Within DFT-HSE06, CsRbSn₂O₃ in R3̄m, no. 166 is found to have an energy of formation of -1.40 eV per atom.
CaPO₃F (calcium monofluorophosphate) in C2/m, no. 12 was studied in DFT-r2SCAN, where its energy above competing phases equals 33 meV/atom.
Within DFT-r2SCAN, MgAu₃ in P6₃/mmc, no. 194 is found to have a volume of 17.3 Å³ per atom. Experimentally, MgAu3 (Cmcm) has a volume of 16.92 Å³/atom (diffraction).
rocksalt scandium monosulfide was studied in DFT-r2SCAN, where its energy of formation equals -2.11 eV per atom. In experiments on it, the formation enthalpy is -413 kJ/mol, or -2.14 eV/atom (NaCl type, 298 K).
LiSrGaH₆ in P3̄1c, no. 163 was studied in r2SCAN+rVV10, where its volume equals 11.3 Å³ per atom.
NaBaIr₄As₄ in Cmmm, no. 65 was studied in r2SCAN+rVV10, where its energy of formation equals -0.58 eV per atom.
Na2Be2AsP in P-6m2 (temperature: 300, mass of: As, mass: 31.0) was studied in Boltzmann equation in PET-MAD, on a structure that the potential relaxed and DFT didn't, with As's mass set to 31, where its mean lattice thermal conductivity at 300 K by the Boltzmann equation in a learned potential, with one element's mass changed equals 14.48 W/(m K), its lattice thermal conductivity in its best direction at 300 K by the Boltzmann equation in a learned potential, with one element's mass changed equals 19.43 W/(m K), its lattice thermal conductivity in its worst direction at 300 K by the Boltzmann equation in a learned potential, with one element's mass changed equals 4.60 W/(m K), its ratio of the best direction's lattice thermal conductivity to the worst's at 300 K by the Boltzmann equation in a learned potential, with one element's mass changed equals 4.22, its mean lattice thermal conductivity with one isotope of each element at 300 K by the Boltzmann equation in a learned potential, with one element's mass changed equals 14.48 W/(m K) and its mean width of the phonons, as a share of their frequency, at 300 K by the Boltzmann equation in a learned potential, with one element's mass changed equals 0.9 %.
Within r2SCAN, of the electrons alone, at long wavelengths, TlAgSe in P4/nmm, no. 129 is found to have a birefringence of 0.405 and a refractive index of 3.568.